{"compound": "rhombohedral In4GaPAs4", "space_group": "R3m", "method": "GGA-PBEsol", "frequency of the lowest Γ-point optical mode (negative values denote imaginary frequencies) [cm-1]": 31.65}
{"compound": "monoclinic sodium tantalum niobium oxide (Na2TaNbO6)", "space_group": "C2", "method": "GGA-PBE", "mean separation ⟨d⟩ between sodium and its 4 closest neighbors [Å]": 2.361}
{"compound": "cubic copper gallium aluminum oxide (CuGaAl4O8)", "space_group": "F-43m", "method": "GGA-PBEsol", "density of states within about 0.4 eV of the Fermi energy [states/eV per atom]": 0.059}
{"compound": "cubic strontium lead titanium oxide (SrPbTi2O6)", "space_group": "Fm-3m", "method": "GGA-PBEsol", "volumetric mass density [g cm⁻³]": 6.762, "average nearest-neighbor distance [Å]": 2.117, "cell parameter a [Å]": 7.818, "mean separation ⟨d⟩ between strontium and its 12 closest neighbors [Å]": 2.764, "mean separation ⟨d⟩ between lead and its 12 closest neighbors [Å]": 2.764}
{"compound": "rock-salt LuBi", "space_group": "Fm-3m", "system": "(001) surface, 15.3 Å film", "method": "GGA-PBEsol", "surface energy σ [J m⁻²]": 0.60}
{"compound": "zinc blende BN", "system": "(110) surface, t_film = 6.4 Å", "experiment": "BN (hexagonal (h-BN), P63/mmc): smallest direct gap = 6.45 eV (film, doped, 300 K, photocurrent excitation spectroscopy)", "method": "HSE06@PBE", "computed lowest direct band-gap energy E_dir [eV]": 4.082}
{"compound": "monoclinic In3Al2GaP3As3", "space_group": "Cm", "method": "PET-OMAD-S (machine-learned potential)", "K0 [GPa]": 65}
{"compound": "beta-TeO3", "system": "(11-20) surface, t_film = 10.1 Å", "method": "GGA-PBE", "surface energy σ [J m⁻²]": 1.00}
{"compound": "trigonal Ca2NH", "space_group": "P-3m1", "system": "(10-10) surface, t_film = 15.0 Å", "method": "GGA-PBEsol", "height difference between the highest and lowest nuclei in the film [Å]": 13.43, "min. internuclear distance [Å]": 2.246}
{"compound": "NaCl-type ScSe", "system": "(001) surface, t_film = 21.6 Å", "method": "PW91", "electron work function [eV]": 3.17}
{"compound": "Sr2HfTiO6", "space_group": "I4/m", "system": "(100) surface, 11.2 Å film", "method": "GGA-PBE", "remark": "doubtful: it includes the strain energy of another functional's geometry", "surface energy σ [J m⁻²]": 1.11}
{"compound": "RbO", "space_group": "Immm", "system": "(100) surface, 12.5 Å film", "method": "r²SCAN", "electron affinity (EA) [eV]": 0.56}
{"compound": "monoclinic CdSnSi2O7", "space_group": "C2", "method": "PBE+D3(BJ)", "mh* (harmonic average over directions) [m_e]": 1.874}
{"compound": "monoclinic Ti4CN3", "space_group": "C2/m", "system": "(010) surface, t_film = 4.5 Å", "method": "GGA-PBEsol", "average nearest-neighbor distance [Å]": 2.052, "height difference between the highest and lowest nuclei in the film [Å]": 3.135, "min. internuclear distance [Å]": 2.003}
{"compound": "Sb2SeTe2", "system": "P atom occupying a Se lattice site in a sheet, P doping level: 25%", "method": "HSE06", "computed largest Eg near the Fermi energy [eV]": 1.040, "computed gap between the highest occupied and lowest unoccupied levels [eV]": 0.000}
{"compound": "trigonal tungsten molybdenum nitride (W3Mo5N8)", "space_group": "P3m1", "method": "r²SCAN", "cell parameter a [Å]": 2.850, "c lattice constant [Å]": 22.97}
{"compound": "cubic diamond (C)", "system": "(110) surface, 5.0-Å-thick slab passivated with hydrogen", "method": "GGA-PBEsol", "ionization energy [eV]": 3.49}
{"compound": "hexagonal NbSi2", "system": "Ta atom occupying a Nb lattice site, Ta doping level: 11.1%", "method": "r²SCAN", "cell parameter a [Å]": 4.791, "c lattice constant [Å]": 6.576, "average of the 10 shortest interatomic distances from the doping site [Å]": 2.706, "atomic volume change ΔΩ/Ω0 [%]": -0.090}
{"compound": "Hf3SeS4Te", "system": "freestanding sheet", "method": "GGA-PBE", "electron affinity (EA) [eV]": 4.95}
{"compound": "orthorhombic GeSi5", "space_group": "Imm2", "system": "(100) surface, 7.8-Å-thick slab passivated with hydrogen", "method": "GGA-PBEsol", "electron affinity (EA) [eV]": 3.59}
{"compound": "cubic hafnium titanium nitride (Hf3TiN4)", "space_group": "Pm-3m", "system": "neutral interstitial H atom, cell size N_atoms = 32", "method": "GGA-PBEsol", "density of states within about 0.4 eV of the Fermi energy [states/eV per atom]": 0.351}
{"compound": "chalcopyrite CuAlTe2", "system": "(110) surface, t_film = 4.2 Å", "method": "PBE+D3(BJ)", "electron affinity (EA) [eV]": 3.67}
{"compound": "NiZn intermetallic", "system": "slab model of the (110) surface, ca. 8 Å thick, outermost zinc exchanged for platinum", "method": "GGA-PBE", "average nearest-neighbor distance [Å]": 2.502, "geometric thickness (center to center of the outermost atoms) [Å]": 5.877, "nearest-neighbour separation between a substitutional atom and the host film [Å]": 2.528}
{"compound": "orthorhombic silver copper sulfide (AgCuS)", "space_group": "Cmcm", "system": "(010) surface, t_film = 6.8 Å", "experiment": "bulk AgCuS (room-temperature orthorhombic (beta), Cmc21): band gap = 1.25 eV (powder, 300 K, diffuse reflectance)", "method": "PBE+D3(BJ)", "computed band-gap energy [eV]": 0.78}
{"compound": "triclinic indium gallium aluminum antimonide (InGa4Al2Sb7)", "space_group": "P1", "method": "GGA-PBE", "cell parameter a [Å]": 4.440, "b lattice parameter [Å]": 7.679, "c lattice constant [Å]": 13.31}
{"compound": "rhombohedral Lu2Zn17 intermetallic", "space_group": "R-3m", "method": "RPBE+D3+U", "density of states within about 0.4 eV of the Fermi energy [states/eV per atom]": 0.225}
{"compound": "TaAsP", "system": "(100) film, about 12 Å thick (on the ordered crystal's own axes), with Sb for the outermost As", "method": "r²SCAN", "remark": "doubtful: the average over energy may be far from the value at the Fermi level itself, and can even change the other way", "density of states within about 0.2 eV of the Fermi energy [states/eV per atom]": 0.286}
{"compound": "CoAu", "space_group": "P4/mmm", "system": "(110) surface, 7.8 Å film", "method": "EAM (force field)", "surface energy σ [J m⁻²]": 1.41}
{"compound": "trigonal rubidium palladium carbide (Rb2PdC2)", "space_group": "P-3m1", "system": "(11-20) surface, t_film = 8.0 Å", "method": "r²SCAN", "surface energy σ [J m⁻²]": 0.38}
{"compound": "hexagonal W3Ti2SiC6", "space_group": "P-62m", "method": "GGA-PBEsol", "cell volume per atom [A^3/atom]": 11.5}
{"compound": "monoclinic nickel tin antimonide (Ni3Sn2Sb2)", "space_group": "C2/m", "system": "(001) surface, t_film = 10.2 Å", "method": "GGA-PBE", "density of states within about 0.2 eV of the Fermi energy [states/eV per atom]": 0.475}
{"compound": "beta-Si3N4", "space_group": "P63/m", "system": "(0001) surface, 5.8 Å film", "experiment": "Si3N4 (amorphous): electron affinity = 2 eV", "method": "HSE06@PBE", "electron affinity (EA) [eV]": 3.35}